Formula, Symmetry, System, experiment, Theory, Volume per atom [Å³/atom]
Sc-Cd compound ScCd4, I4/m, -3% uniaxial strain along [001], -, GGA-PBEsol, 20.4
AgGaSSe, C2, I212121 order, -, GGA-PBE, 24.0
scandium indium nitride Sc2InN3, I4/mmm, -, -, PET-MAD-S 1.6 (machine-learned potential), 11.8
scandium niobium silicide ScNbSi2, Pmn2_1, +2.4% biaxial strain in the (010) plane, -, GGA-PBEsol, 16.6
CrNb2CN2, Immm, +1.2% biaxial strain in the (001) plane, -, PET-OMat-S (machine-learned potential), 10.8
SiSn, Imm2, -, -, PET-OMAD-S (machine-learned potential), 26.7
27R-SiC, R3m, +0.75% uniaxial strain along [1-100], "unstrained SiC (27-layer polytype, R3m): volume = 10.34 Å³/atom (diffraction)", GGA-PBE, 10.6
lead bismuth tantalum oxide Pb2BiTaO6, R-3, -, -, SevenNet-0 (machine-learned potential), 15.6
lead bismuth tin oxide PbBi2SnO6, R32, -, -, GGA-PBEsol, 16.6
Co-Ni-Sn compound Co3NiSn4, R3, -, -, PET-OMat-S (machine-learned potential), 15.9
Hf3ZrSi4S4, I4mm, +1.6% biaxial strain in the (100) plane, -, GGA-PBE, 17.3
ZrSSe, C2/m, -, -, PBE+D3(BJ), 23.2